Computed values

PBE predicts that PtIr2NiSi4 [Pm] has an Ir-site bond length averaged over the 10 nearest neighbours of 2.624 Å.

PBE predicts that a nanosheet of HfSnSe$_{2}$S$_{2}$ has a lattice constant a of 3.718 Å, a b lattice parameter of 6.608 Å, a nearest-neighbor distance averaged over all atoms of 2.586 Å, a thickness between the outermost atoms of 3.087 Å, a shortest Hf–X distance (X in the first shell) of 2.498 Å and a longest Hf–neighbour distance in the first coordination sphere of 2.775 Å.

r2SCAN+D3(BJ) predicts that C-type Y$_{2}$O$_{3}$ has a K$_{0}$ of 152 GPa. As measured, it has a bulk modulus of 145 GPa.

r2SCAN+D4 predicts that alpha-LiAlO$_{2}$ has a volume of 7.9 Å3/atom. In the lab, LiAlO2 (P41212) shows a volume of 10.52 Å³/atom (diffraction).

PET-MAD-S 1.6 (machine-learned potential) predicts that GeSi$_{2}$ [#164] (uniaxial strain ε = -2.4% along [1$\bar{1}$00]) has a volume of 20.7 Å3/atom.

rev-vdW-DF2 predicts that PHF$_{2}$ [#19] (+2% biaxial strain in (001), no Poisson relaxation) has a conduction-band effective mass of 1.04 m0.

LDA predicts that CuAl$_{2}$ [#225] (cell parameters taken from PtAl$_{2}$) has a density of states within about 0.2 eV of the Fermi energy of 0.314 states/eV per atom and a ⟨v$_{F}$⟩ of 10.84 10⁵ m/s.

HSE06@PBE gives Al$_{3}$P$_{2}$As [#156] (uniaxial strain ε = -1% along [0001]) a calculated bandgap of 2.23 eV.

HSE06@PBE gives hexagonal WO$_{3}$ [#191] (uniaxial strain ε = +0.8% along [0001]) a calculated minimum direct band gap of 2.977 eV. When unstrained WO3 (P21/c) is measured, the smallest direct gap is 3.5 eV (direct optical gap, photoelectrochemical).

PBE gives TaTi2VSi4 [Pmmm] (-1.2% biaxial strain in the (001) plane) a lattice constant a of 3.483 Å, a b lattice parameter of 4.374 Å, a lattice constant c of 7.563 Å, a mass density of 6.339 g cm⁻³, a nearest-neighbor distance averaged over all atoms of 2.550 Å and a shortest Si–X distance (X in the first shell) of 2.526 Å.

PET-OMAD-S (machine-learned potential) predicts that calcite-type GaBO$_{3}$ [#167] (uniaxial strain ε = -0.5% along [1$\bar{1}$00]) has a volume of 8.6 Å3/atom. In the lab, unstrained GaBO3 (R-3c) shows a volume of 8.53 Å³/atom (100 K, diffraction).

r²SCAN gives Y$_{3}$Sc$_{2}$InN$_{6}$ [#8] an In-site bond length averaged over the 5 nearest neighbours of 2.352 Å.